Simulation summary

compound  symmetry  case  functional  result  experiment
tetragonal Ge1 La1 Ni1  No. 109  -  DFT (r2SCAN)  lattice constant a 4.215 Å; lattice constant c 14.27 Å; density 7.082 g/cm³; mean distance to the nearest neighbour 2.643 Å  a = 4.208 Å (single crystal, single-crystal X-ray diffraction)
orthorhombic Au1 Li1 Nb1  No. 67  -  DFT (r2SCAN)  lattice constant a 3.946 Å; lattice constant b 4.081 Å; lattice constant c 12.62 Å; density 9.705 g/cm³; mean distance to the nearest neighbour 2.725 Å; shortest distance from Nb to its first shell of neighbours 2.838 Å  -
monoclinic F6 In2 Zr1  No. 12  [100] axis strained uniaxially by +1%  DFT (r2SCAN)  lattice constant a 6.941 Å; lattice constant b 7.647 Å; mean distance to the nearest neighbour 2.128 Å; shortest distance from In to its first shell of neighbours 2.515 Å; longest distance from In to its first shell of neighbours 2.572 Å  -
hexagonal Al1 Au1 Ni1 Zr1  No. 187  -  DFT (r2SCAN)  lattice constant a 4.254 Å; lattice constant c 8.388 Å; density 9.445 g/cm³; mean distance to the nearest neighbour 2.606 Å  -
trigonal Ge2 P2 Te5  No. 164  -  r2SCAN+rVV10  lattice constant a 4.035 Å; lattice constant c 16.70 Å; density 5.959 g/cm³; mean distance to the nearest neighbour 2.839 Å  -
monoclinic Mg6 Nb1 Pb3 Ti2  No. 12  -  DFT (r2SCAN)  lattice constant a 10.72 Å; lattice constant b 6.079 Å; lattice constant c 7.538 Å; density 6.463 g/cm³; mean distance to the nearest neighbour 3.027 Å; β of the conventional cell 91.42 °  -
NaHf2N3  P-3m1  -0.5% biaxial strain in the (0001) plane  hybrid DFT (HSE06)  lattice constant a 3.223 Å; lattice constant c 8.348 Å; density 9.329 g/cm³; mean distance to the nearest neighbour 2.219 Å; shortest distance from Na to its first shell of neighbours 2.573 Å; longest distance from Na to its first shell of neighbours 2.573 Å  -
monoclinic Be1 Br1 Cl2 Cs1  No. 9  [100] axis strained uniaxially by +1.2%  DFT (r2SCAN)  lattice constant a 7.513 Å; lattice constant b 14.20 Å; lattice constant c 5.942 Å; density 3.067 g/cm³; mean distance to the nearest neighbour 2.349 Å; shortest distance from Cs to its first shell of neighbours 3.556 Å  -